DFT results

Cs3MgFe2F9 (space group P63/mmc) by PBE+U -> largest atomic spin magnetic moment 3.780 Bohr magnetons
rhombohedral ordered W0.5Mo0.5Zn6 (space group #166), -3% biaxial strain in the (0001) plane by PBE -> largest atomic spin magnetic moment 0.117 Bohr magnetons, strain energy per atom 24.20 meV/atom, average in-plane stress (tensile positive) -7.949 GPa
triclinic NaMnO2 (sodium manganese dioxide) (space group #2), -3.6% biaxial strain in the (001) plane, other dimensions held by PBE+U -> largest atomic spin magnetic moment 3.738 Bohr magnetons; vs experiment: unstrained NaMnO2 (P-1): ordered moment = 2.92 μB (for Mn, neutron powder diffraction)
cubic Sn4Ni3PbO12 (space group #204) by r2SCAN -> largest atomic spin magnetic moment 1.680 Bohr magnetons
Mn4SeTe3 (space group P4mm), +1% biaxial strain in the (001) plane by PBE -> largest atomic spin magnetic moment 3.630 Bohr magnetons
colquiriite-type CrCaLiF6, spins ferromagnetic by PBE -> largest atomic spin magnetic moment 2.702 Bohr magnetons
FeVO3F (space group Cmc21) by PBE+U -> largest atomic spin magnetic moment 4.270 Bohr magnetons
hexagonal Zn3Ni2Ca (space group #191) by PBE -> largest atomic spin magnetic moment 0.000 Bohr magnetons
K2EuNb2O7 (space group I4/mmm) by PBE+U -> largest atomic spin magnetic moment 6.650 Bohr magnetons
Co3AlF12 (space group Im-3m) by PBE+U -> largest atomic spin magnetic moment 3.350 Bohr magnetons
orthorhombic FeNaAsO4 (space group #62) by r2SCAN (remark: not the ground state) -> largest atomic spin magnetic moment 3.428 Bohr magnetons
trigonal TiMoHfO6 (space group #156) by mBJ -> largest atomic spin magnetic moment 1.811 Bohr magnetons
rhombohedral IrCdSr3O6 (space group #167), +0.8% biaxial strain in the (0001) plane by LDA -> largest atomic spin magnetic moment 0.321 Bohr magnetons, strain energy per atom 1.181 meV/atom, average in-plane stress (tensile positive) 1.764 GPa
tetragonal Al3AgGd (space group #107) by PW91 -> largest atomic spin magnetic moment 6.970 Bohr magnetons
rhombohedral MnMg4O5 (space group #166), +1.6% uniaxial strain along [0001] by PBE+U -> largest atomic spin magnetic moment 4.529 Bohr magnetons
trigonal Mn2YbSb2 (space group #164), -3% biaxial strain in the (0001) plane, other dimensions held by PBE -> largest atomic spin magnetic moment 4.021 Bohr magnetons; vs experiment: unstrained Mn2YbSb2 (P-3m1): ordered moment = 3.6 μB (for Mn, give or take 0.1, by neutron diffraction)
tetragonal AlFe2Mn (space group #139), at 6 GPa by r2SCAN -> largest atomic spin magnetic moment 2.526 Bohr magnetons
rutile-type cobalt fluoride, -4.5% biaxial strain in the (001) plane by PBE -> largest atomic spin magnetic moment 2.624 Bohr magnetons; vs experiment: unstrained CoF2 (P42/mnm): ordered moment = 2.57 μB (for Co, at a low temperature)
double perovskite strontium copper tungstate by WC -> largest atomic spin magnetic moment 0.000 Bohr magnetons; vs experiment: ordered moment = 0.57 μB (for Cu, at 3 K, by neutron diffraction, on a powder)
hexagonal Hg13Au6Ni3Sr4 (space group #187) by PBE -> largest atomic spin magnetic moment 0.000 Bohr magnetons
CdMn3O7 (space group R-3) by r2SCAN -> largest atomic spin magnetic moment 2.940 Bohr magnetons
Gd5Ga3B (space group P63/mcm) by PBE+U -> largest atomic spin magnetic moment 7.020 Bohr magnetons
orthorhombic CrMo3B3 (space group #63) by PBE -> largest atomic spin magnetic moment 0.000 Bohr magnetons
monoclinic Mn2SeO4F2 (space group #15) by PBE+U -> largest atomic spin magnetic moment 4.670 Bohr magnetons
Na3Fe2NiO6 (space group C2/m) by PBE+U -> largest atomic spin magnetic moment 4.190 Bohr magnetons
MnZn4S5 (space group P3m1) by PBEsol -> largest atomic spin magnetic moment 4.181 Bohr magnetons
defect chalcopyrite manganese thiogallate, spins alternating (101) planes by PBEsol -> largest atomic spin magnetic moment 4.012 Bohr magnetons, energy difference ΔE with respect to the ferromagnetically initialised state -23.58 meV per Mn atom
tetragonal RbFeF4 (rubidium tetrafluoroferrate(III)) (space group #123), +3% biaxial strain in the (001) plane, other dimensions held by PBEsol (remark: doubtful: the result may have an error that comes from the set-up or the analysis) -> largest atomic spin magnetic moment 3.743 Bohr magnetons
rhombohedral VPdPb3O6 (space group #167) by r2SCAN -> largest atomic spin magnetic moment 1.250 Bohr magnetons
monoclinic Ni6Si4P (space group #11) by PBE -> largest atomic spin magnetic moment 0.000 Bohr magnetons
Ni2Ti2N3F3 (space group R3) by PBEsol -> largest atomic spin magnetic moment 0.000 Bohr magnetons
Y2Fe15Ga2 (space group R-3m) by PBE -> largest atomic spin magnetic moment 2.200 Bohr magnetons